With r2SCAN-L, we obtain for Zr2Ni2GeSi (space group P4mm) a volume of 15.5 Å³/atom.

With PET-OMat-S (machine-learned potential), we obtain for Nb5Fe (space group P4/mmm) a volume of 17.1 Å³/atom.

Calculations on PtAu2Cu4 (space group #139) with rMS-RPBEl yield a volume of 15.0 Å³/atom.

Calculations on CaMgIn2 (space group #225) with GGA-PBEsol yield a volume of 24.5 Å³/atom.

Calculations on Co2In3 (space group #164) with HSE (remark: doubtful) yield a volume of 19.9 Å³/atom.

Calculations on Ni2AuAg3 (space group #123) with EAM (force field) yield a volume of 15.3 Å³/atom.

With GAM, we obtain for VGa (space group Cmcm) a volume of 14.2 Å³/atom.

With r²SCAN, we obtain for TiMoWAl (space group P4mm) a volume of 15.7 Å³/atom.

Experiment gives Ba2BiSbO6 (C2/m) a volume of 15.54 Å³/atom (diffraction). Calculations on Ba2BiSbO6 (space group #12) with r²SCAN yield a volume of 15.7 Å³/atom.

Calculations on ordered Mg0.2Cd0.8O (space group #82) with MACE-MPA-0 (machine-learned potential) yield a volume of 15.9 Å³/atom.

With rVV10, we obtain for NbSn2PtSe8 (space group P2/m) a volume of 25.4 Å³/atom.

In the lab, YPd2Sn (Fm-3m) shows a volume of 18.96 Å³/atom (diffraction). Calculations on Heusler YPd2Sn with AM05 yield a volume of 18.7 Å³/atom.

Calculations on ordered Sn0.4Si0.6 (space group #44) (at p = 4.5 GPa) with GFN1-xTB (tight binding) yield a volume of 24.6 Å³/atom.

Calculations on Al2CO (space group #115) ((001) plane strained biaxially by +2%) with GGA-PBEsol yield a volume of 11.2 Å³/atom.

When BaTe (Fm-3m) is measured, the volume is 42.62 Å³/atom (diffraction). Calculations on BaTe (space group Pm-3m) with rVV10 yield a volume of 38.5 Å³/atom.

With r²SCAN, we obtain for MgZnO2 (space group P3m1) (-2% biaxial strain in the (0001) plane) a volume of 11.6 Å³/atom.

With r2SCAN+D3(BJ), we obtain for PdCu2 (space group #12) (at p = 2 GPa) a volume of 12.3 Å³/atom.

With r²SCAN, we obtain for Ba2IrAgC (space group #123) a volume of 26.7 Å³/atom.

Calculations on ordered In0.5Ga0.5AsO4 (space group #71) with GGA-PBEsol yield a volume of 10.4 Å³/atom.

In experiments on unstrained MnAlGe (P4/nmm), the volume is 15.15 Å³/atom (diffraction). Calculations on Cu2Sb-type MnAlGe (space group #129) (uniaxial [001] strain of -2%) with r2SCAN+rVV10 yield a volume of 14.6 Å³/atom.

When unstrained GaAs (F-43m) is measured, the volume is 22.59 Å³/atom (diffraction). With HSE, we obtain for wurtzite GaAs (space group P63mc) (+3% biaxial strain in the (11-20) plane) a volume of 24.0 Å³/atom.

Calculations on Ni2CuGa (space group I-4m2) with PET-OMat-S (machine-learned potential) yield a volume of 11.7 Å³/atom.

Calculations on Cs2ZnCl2F3 (space group #65) with r²SCAN yield a volume of 22.8 Å³/atom.

With SevenNet-0 (machine-learned potential), we obtain for ordered Ca2SnSe3.5S0.5 (space group #6) a volume of 26.5 Å³/atom.

With HISS, we obtain for CdMg2S2Se (space group R3m) (at 8 GPa) a volume of 21.9 Å³/atom.

Calculations on CaCu2SeS (space group C2/m) with GGA-PBEsol yield a volume of 17.7 Å³/atom.

Measurements on TaO (Fm-3m) at ambient pressure find a volume of 10.50 Å³/atom (diffraction). With vdW-DF3-opt1, we obtain for TaO (space group #166) (at p = 4 GPa) a volume of 10.8 Å³/atom.

Calculations on Cs2LiTlCl6 (space group #225) ((001) plane strained biaxially by +1%) with SevenNet-l3i5 (machine-learned potential) yield a volume of 30.1 Å³/atom.

Calculations on In4NPAs2 (space group #160) with HISS yield a volume of 23.8 Å³/atom.

Calculations on InAu2AsS4 (space group #1) (at p = 4 GPa) with PET-OMat-S (machine-learned potential) yield a volume of 21.8 Å³/atom.

With SevenNet-0 (machine-learned potential), we obtain for Ag2Ga2SSe3 (space group C2) (-0.8% biaxial strain in the (001) plane) a volume of 24.7 Å³/atom.

Experiment gives TaS2 (P63/mmc) a volume of 19.18 Å³/atom (diffraction). With r2SCAN+D3(BJ), we obtain for 2H-TaS2 a volume of 19.3 Å³/atom.